compound, space group, case, functional, volume [Å³ per atom], experiment
Ca6Hg5Tl, "Immm, No. 71", -, r²SCAN+rVV10, 26.3, -
Rb2Ti4O9, "C2/m, No. 12", -, r2SCAN, 14.0, -
MgCd4Te5, I-4m2, -, r2SCAN, 35.0, -
La6Rh3Te, "P21/m, No. 11", -, r²SCAN+rVV10, 30.1, -
orthorhombic Ag2CrO4, -, -, HSE06, 14.5, volume = 13.99 Å³/atom (diffraction)
YNi2P2, "I4/mmm, No. 139", -, r2SCAN, 13.9, -
HfZrGe4, "Amm2, No. 38", -, PBEsol, 17.6, -
Y3GaTe2, C2/m, -, r2SCAN, 28.6, -
Cd2ZnS3, "Cc, No. 9", -, r²SCAN+rVV10, 22.9, -
Sc4ZrN4, "I4/m, No. 87", -, PBEsol, 12.6, -
TaBSe, "R-3m, No. 166", -, rev-vdW-DF2, 15.0, -
V-phase Ti4Ni4Si7, -, -, r2SCAN, 12.8, -
Ba24Pt3ZrTi20O72, "P3m1, No. 156", -, r2SCAN, 13.4, -
Zr5CuSb3, P63/mcm, -, r²SCAN+rVV10, 20.6, -
Hf2RuAl3, P63/mmc, -, r2SCAN, 16.7, -
BaAg3Cd2, "Cmmm, No. 65", -, r2SCAN, 24.1, -
Na2TiF5, P21/c, -, r2SCAN, 13.0, -
Sr5As2P6, "C2/m, No. 12", -, r²SCAN+rVV10, 26.2, -
Ti5Sb3N, "P63/mcm, No. 193", -, r2SCAN, 16.7, -
Sc15In16SbO48, "R3, No. 146", -, r²SCANh, 12.2, -
SrRu3O9, "P6/mmm, No. 191", -, r2SCAN, 13.2, -
SrCaSn, Pnma, -, optB86b-vdW, 34.0, volume = 35.12 Å³/atom (diffraction)
Sr14Nb12O42N, "P1, No. 1", non-spin-polarized, r2SCAN, 13.1, -
Bi17In6AsO36, P1, -, r²SCANh, 16.4, -
beta-Zr, "Im-3m, No. 229", -, r2SCAN, 22.9, volume = 23.72 Å³/atom (diffraction)
Ni27GeSi26, "Pm-3m, No. 221", -, r2SCAN, 11.0, -
Sr2MgBi2, Cmc21, -, r²SCAN+rVV10, 35.3, -
CaLaGa, P63/mmc, -, r2SCAN, 28.8, -
LiMnTiO4, "C2/c, No. 15", -, r²SCAN+U, 10.6, -
Tm2Rh3Al9H2, "Cmcm, No. 63", non-spin-polarized, r2SCAN, 14.5, -
K2Ca2IrO6, "C2/m, No. 12", -, r2SCAN, 15.9, -
Fe5Al4Si, P4/mmm, -, r2SCAN, 12.1, -